| Crystal | Space group | Case | Functional | Volume [Å³/atom] | experiment |
|---|---|---|---|---|---|
| Na<sub>10</sub>CaIn<sub>8</sub>TiS<sub>20</sub> | P2/m | - | HSE | 21.1 | - |
| In2BiSb | Cmmm | - | r2SCAN+rVV10 | 38.4 | - |
| Fe8SiB15 | P1 | no spin | r²SCAN | 7.4 | - |
| Al<sub>4</sub>GeC<sub>2</sub> | C2/m | - | r²SCAN | 15.4 | - |
| Sc3Sn4B | P-1 | - | r²SCAN | 21.8 | - |
| BiNi<sub>3</sub>O<sub>6</sub> | Pnma | - | r2SCAN+U+rVV10 | 10.4 | - |
| NiGe<sub>4</sub> | P-3m1 | - | r²SCAN | 18.5 | - |
| LiCo3C | Pm-3m | - | GGA-PBEsol | 9.9 | - |
| FeSi<sub>2</sub> | Pmmn | - | r²SCAN | 12.1 | FeSi2 (P4/mmm): volume 12.47 Å³/atom (diffraction) |
| brezinaite (Cr<sub>3</sub>S<sub>4</sub>) | - | - | r²SCAN | 17.5 | volume 15.71 Å³/atom (diffraction) |
| Sr<sub>2</sub>RuO<sub>5</sub> | P2<sub>1</sub>/c | - | HSE | 14.8 | - |
| HfZrFe<sub>4</sub> | F-43m | - | r²SCAN | 14.7 | - |